DFT results

Task: estimate the r²SCAN result for Zn2TeS (I-42d).
Answer: volume 24 Å3/atom

Q: What does r²SCAN give for Na₂Ca(O₂)₂ (I4̄2d)?
A: The energy gain upon hole self-trapping is 1.19 eV and the ε_STH − ε_VBM is 2.60 eV.

Task: estimate the DD-r2SCANH with spin-orbit coupling result for rutile GeO2 (P42/mnm).
Answer: calculated E_g 4.9 eV
When it is measured, the band gap is 4.6 eV (rutile).

Task: estimate the r2SCAN+rVV10 result for Ca7PbSe6S2 (P4/mmm).
Answer: formation energy per atom -2.1 eV per atom

Q: What does r²SCAN give for LiGaTe₂ (Pna2₁)?
A: The volume is 30 Å3/atom.

Task: estimate the r2SCAN+rVV10 result for NaCd₂ScHf₂S₈ (P222₁).
Answer: magnetic moment 0.0 Bohr magnetons per atom

Q: What does r²SCAN give for Sc2W3O12 (R-3c)?
A: The volume is 19 Å3/atom.
As measured, Sc2W3O12 (Pbcn) has a volume of 18.18 Å³/atom (200 K, diffraction).

Task: estimate the r²SCAN result for ScB₁₃C (Ima2).
Answer: volume 8 Å3/atom

Q: What does r2SCAN+U+rVV10 give for Ni2V4MoO15 (C2/m)?
A: The calculated band gap including spin-orbit coupling is 2.41 eV.

Task: estimate the r2SCANh result for IrTa₇Nb₇ReO₄₀ (Cm).
Answer: calculated E_g 2.1 eV

Q: What does r2SCAN+rVV10 give for NaY₂O₂ (I4/mmm)?
A: The volume is 25 Å3/atom.

Task: estimate the HSE06 result for BeWO₄ (F4̄3m).
Answer: magnetic moment 0.0 Bohr magnetons per atom

Task: estimate the r²SCAN result for TaW2As (P4/nmm).
Answer: bulk modulus B 151 GPa

Task: estimate the r²SCAN result for a γ''-NbNi₃(111) slab (spin-restricted).
Answer: specific surface energy 2.7 J/m^2

Q: What does r2SCANh give for SrCu2Si2 (I4/mmm)?
A: The volume is 17 Å3/atom.
When it is measured, the volume is 17.64 Å³/atom (diffraction).

Q: What does r²SCAN give for NaSr2Ta5O10 (P21/m)?
A: The density is 9.05 g cm⁻³ and the cohesive energy per atom is 6.80 eV per atom.